beta-gallium nitride, (001)-plane biaxial strain: +2.4% by DFT (PBEsol) (remark: without LO-TO splitting) -> highest zone-center phonon frequency 521 cm⁻¹ [expt.: unstrained GaN (F-43m): highest zone-centre phonon 552 cm⁻¹]
Al5InTe3Se3, atomically thin sheet, in-plane εxx = εyy = +4% by HSE06@PBE (remark: doubtful) -> electron affinity 3.81 eV
cesium hexabromostannate (Cs2SnBr6) [No. 225], lattice fixed to that of Cs2SnI6 by PET-MAD-S 1.6 (machine-learned potential) -> bulk modulus 3 GPa
V4CP2 [P-62m], -3% uniaxial strain along [11-20] by PET-OMAD-S (machine-learned potential) (remark: doubtful: the cell isn't fully relaxed) -> volume 11.3 Å³ per atom